DFT results

antifluorite dilithium selenide | PBEsol | theoretical least direct gap: 3.35 eV
FeTe2O5Br [P2_1/c, no. 14] | B3LYP | volume: 18.4 Å³ per atom; vs observed: volume = 16.67 Å³/atom (291 K, diffraction)
body-centered cubic wolfram | optB88-vdW | isotropic shear modulus: 144 GPa | isotropic Young's modulus: 374 GPa | isotropic Poisson's ratio: 0.297 | elastic constant C11: 514 GPa | elastic constant C12: 203 GPa | elastic constant C13: 203 GPa; vs observed: shear modulus = 160 GPa (isotropic-solid value), Young's modulus = 400 GPa (bcc), Poisson's ratio = 0.28 (bcc), C11 = 523 GPa (single crystal, 293 K), C12 = 198 GPa (cubic, single crystal, 293 K)
AlTi2C MAX phase | BEEF-vdW | elastic constant C33: 276 GPa | elastic constant C44: 112 GPa | elastic constant C66: 120 GPa
double perovskite Cs2NaFeCl6 [Fm-3m], on the r2SCAN+U+rVV10 structure | G₀W₀@HSE06 | theoretical least direct gap: 4.78 eV; vs observed: optical gap = 2.48 eV (at 90 K, by optical absorption, on a single crystal)
spinel CdIn2O4 [Fd-3m] | HSE06 | volume: 13.8 Å³ per atom; vs observed: volume = 13.75 Å³/atom (diffraction)
L12 Pt3Co | OFR2 | lattice constant a: 3.848 Å; vs observed: a = 3.831 Å (ordered Cu3Au type)
BaNaP3O9 [P2_12_12_1, no. 19] | LDA | theoretical band gap: 5.65 eV